{"formula": "HgZn4Te5", "sg": "R3m", "case": "+3% uniaxial strain along [1-100]", "xc": "MACE-MPA-0 (machine-learned potential)", "lowest optical phonon at the zone centre (negative if imaginary) [cm⁻¹]": 22.71}
{"formula": "Hf1 Se1 Te1", "sg": "P3m1", "xc": "rVV10+SOC", "density of states within about 0.2 eV of the Fermi level [states/eV per atom]": 0.222}
{"formula": "Pb2 S3 Se2 Zn3", "sg": "R3m", "case": "with the lattice vectors of Hg2Zn3S3Se2", "xc": "PBEsol", "computed band gap [eV]": 0.54}
{"formula": "AlGa5N3P3", "sg": "Cm", "xc": "r²SCAN", "density of states within about 0.4 eV of the Fermi level [states/eV per atom]": 0.064}
{"formula": "In1 Ir1 Li1 Nb1", "sg": "F-43m", "xc": "PBEsol", "elastic constant C44 [GPa]": 103.7, "Poisson's ratio (Hill average)": 0.305, "longitudinal speed of sound in a polycrystal [km/s]": 5.000, "transverse speed of sound in a polycrystal [km/s]": 2.649, "elastic Debye temperature [K]": 353.2}
{"formula": "Ag1 Cd2 Ga1 Se4", "sg": "I-42m", "case": "with the lattice vectors of AgCd2InSe4", "xc": "HSE06", "computed band gap [eV]": 1.30, "lab value": "unstrained Ag1 Cd2 Ga1 Se4 (Pmn21): band gap = 1.7 eV (293 K, optical absorption edge)"}
{"formula": "Sc2S2Te", "sg": "Immm", "xc": "GLLB-SC", "computed smallest direct gap [eV]": 2.394}
{"formula": "As3 Be4 Cs1", "sg": "P4/mmm", "xc": "PET-OMAD-S (machine-learned potential)", "elastic constant C44 [GPa]": 33.74, "Poisson's ratio (Hill average)": 0.217, "longitudinal speed of sound in a polycrystal [km/s]": 4.606, "transverse speed of sound in a polycrystal [km/s]": 2.770, "elastic Debye temperature [K]": 347.2}
{"formula": "ordered In0.5Ga0.5Te", "sg": "R-3m", "xc": "r²SCAN", "resistivity from phonons at 300 K (in the basal plane) [μΩ cm]": 26.85, "resistivity from phonons at 300 K (along c) [μΩ cm]": 28.23, "electron-phonon coupling constant λ": 0.765, "electrons' mean free path at 300 K [nm]": 5.081}
{"formula": "K3 Sb1 Se3", "sg": "R3m", "xc": "PBEsol", "hole mass (harmonic mean over directions) [m_e]": 1.019, "shear modulus (Hill average) [GPa]": 6.83, "Young's modulus (Hill average) [GPa]": 17.75, "elastic constant C11 [GPa]": 20.85, "elastic constant C12 [GPa]": 6.14}
{"formula": "Al2 Ni5", "sg": "R-3m", "xc": "SevenNet-0 (machine-learned potential)", "volume [Å³ per atom]": 11.5}
{"formula": "CdO", "sg": "Fm-3m", "case": "-1.6% uniaxial strain along [001]", "xc": "HSE06", "computed band gap [eV]": 0.85, "lab value": "unstrained CdO (Fm-3m): optical gap = 2.1 eV (mostly optical values, may exceed electronic gap)"}
{"formula": "Rb6OPo2", "sg": "P-3m1", "xc": "rev-vdW-DF2", "remark": "doubtful: it includes the strain energy of another functional's geometry", "energy of formation [eV per atom]": -1.02}
{"formula": "EuAg2GaGe", "sg": "I4mm", "xc": "PBEsol", "transverse speed of sound in a polycrystal [km/s]": 1.975, "elastic Debye temperature [K]": 242.4}
{"formula": "C1 N2 Nb1 Ta2", "sg": "Pm", "case": "sheared by +4.5% between the [100] and [010] axes", "xc": "r²SCAN", "density of states within about 0.2 eV of the Fermi level [states/eV per atom]": 0.216, "energy relative to the unstrained cell [meV/atom]": 11.04, "shear stress [GPa]": 6.726}
{"formula": "Sn1 Te3", "sg": "P4/mmm", "xc": "HSE06", "remark": "doubtful", "density of states within about 0.2 eV of the Fermi level [states/eV per atom]": 0.373, "mean Fermi velocity [10⁵ m/s]": 10.40}